{"compound": "tetragonal Mn₅B₂Si", "space_group": "I4/mcm", "method": "DFT (PBEsol)", "net magnetic moment μ [μ_B/atom]": 0.81, "experiment": "saturation moment per atom 0.7662 μB (polycrystal, 5 K, SQUID magnetometry)"}
{"compound": "K2NiF4-type potassium tetrafluoromanganate(II)", "method": "r²SCAN0", "net magnetic moment μ [μ_B/atom]": 0.71}
{"compound": "D019 Fe₃Ge", "system": "+1.2% uniaxial strain along [0001]", "method": "DFT (PBEsol)", "net magnetic moment μ [μ_B/atom]": 1.56, "experiment": "unstrained Fe3Ge (Ni3Sn type (D019), P63/mmc): saturation moment per atom 1.65 μB (extrapolated to 0 K)"}
{"compound": "Fe3Ni5", "space_group": "R-3m", "system": "at 2.5 GPa", "method": "DFT (PBEsol)", "net magnetic moment μ [μ_B/atom]": 1.32}
{"compound": "orthorhombic Pd₆CoAl₂", "space_group": "Fmmm", "system": "-1% biaxial strain in the (001) plane", "method": "DFT (PBEsol)", "net magnetic moment μ [μ_B/atom]": 0.24}
{"compound": "manganese aluminum boride MAB phase", "method": "DFT (r2SCAN)", "net magnetic moment μ [μ_B/atom]": 0.18}
{"compound": "hexagonal Fe₂CoNi", "space_group": "P6̄m2", "method": "DFT (PBEsol)", "net magnetic moment μ [μ_B/atom]": 1.69}
{"compound": "orthorhombic Sr₂Cr₂O₅", "space_group": "Pmmm", "method": "DFT (LDA)", "net magnetic moment μ [μ_B/atom]": 0.53}
{"compound": "tetragonal Co₄RuAl₃", "space_group": "P4mm", "method": "AM05", "net magnetic moment μ [μ_B/atom]": 0.57}
{"compound": "tetragonal Mg₅PrY₂", "space_group": "I4/mmm", "method": "DFT (PBEsol)", "net magnetic moment μ [μ_B/atom]": 0.32}
{"compound": "rhombohedral Co₄ZnSi₃", "space_group": "R3", "system": "-0.8% biaxial strain in the (0001) plane", "method": "DFT (r2SCAN)", "net magnetic moment μ [μ_B/atom]": 0.27}
{"compound": "triclinic CuS₂C₂O₆F₆", "space_group": "P1̄", "system": "-1.5% uniaxial strain along [010], other dimensions held", "method": "HSE06+D3(BJ)", "net magnetic moment μ [μ_B/atom]": 0.06}